Calculated properties

Compound  Space group  Functional  G [GPa]  Elastic modulus [GPa]  experiment
Ir2MnSn intermetallic  P4/mmm, No. 123  r²SCAN  94  246  -
WOs7  P-6m2  r²SCAN  255  634  -
BiCuO2  R-3m  r2SCAN+rVV10  19  54  -
Bi3InIr4O14 (bismuth indium iridium oxide)  R-3m, No. 166  r²SCAN  95  247  -
hafnium germanate  I41/a, No. 88  r²SCAN  104.1  272  -
In3Te4Br  Cm, No. 8  r2SCAN+rVV10  10  27  -
Ti7Mn8Sn5  P4/m  r²SCAN  38  98  -
ordered LaFe2Ge1.5Si0.5  Amm2, No. 38  r²SCAN  56  141  -
Fe5Si3 (iron silicide)  I41/amd, No. 141  r²SCAN  155  391  Fe5Si3 (P63/mcm): Young's modulus 225 GPa (polycrystal, 273 K, flexural resonance)
Fe6Co2Al intermetallic  R-3, No. 148  r²SCAN  95  241  -
AlGeSe  P-3m1, No. 164  r2SCAN+rVV10  23  58  -
NbIrCu intermetallic  Pnma, No. 62  r²SCAN  73  199  -
Ca2Mg3CdNiS7  R3m, No. 160  r²SCAN  48  118  -
CaCoO2  P63mc  r2SCAN+U  43  115  -
KTcO(AsO4)  Pna21, No. 33  r²SCAN  47  116  -
HfZr3Re6Zn2  P3m1  r²SCAN  77  206  -
Ba2Ti5ReO14 (barium titanium rhenium oxide)  R-3m, No. 166  r2SCAN+U  114  283  -
h-boron nitride  P63/mmc, No. 194  r2SCAN+rVV10  101  246  Young's modulus 85.91 GPa (hexagonal, ceramic, 296 K, hot-pressed, anisotropic, parallel direction); BN (cubic, F-43m): shear modulus 409 GPa (isotropic average)
Pd3Se4 (palladium selenide)  Fd-3m, No. 227  r²SCAN  16  46  -
VNiRh4Ga2  P4/mmm  GGA-PBEsol  80  215  -
Fe2OCl4  C2/m, No. 12  r2SCAN+U+rVV10  11  28  -
V7Tc7Ni3Al4B14  Amm2, No. 38  r²SCAN  170  420  -
Na4Cu5O10 (sodium copper oxide)  C2/m, No. 12  r²SCAN  24  63  -
AuIn2Sn intermetallic  P-3m1, No. 164  GGA-PBEsol  16  45  -
Li2Mn2CoRhSb2  P-4m2, No. 115  r²SCAN  53  137  -
WCo2Pt intermetallic  Fm-3m, No. 225  r²SCAN  95  255  -
antiperovskite Lu3AlC  -  r²SCAN  82  191  -
Ni8Pt intermetallic  P-3m1, No. 164  r²SCAN  107  274  -
FeRu2Pd intermetallic  P-6m2, No. 187  r²SCAN  102  267  -
Mg3NiO4 (magnesium nickel oxide)  Pm-3m, No. 221  r2SCAN+U  129  310  -
K3Ni3GeTa3O17  P3m1, No. 156  r²SCAN  116  292  -
Sr8Co3MnGa4As4O12  P-42m, No. 111  GGA-PBEsol  61  152  -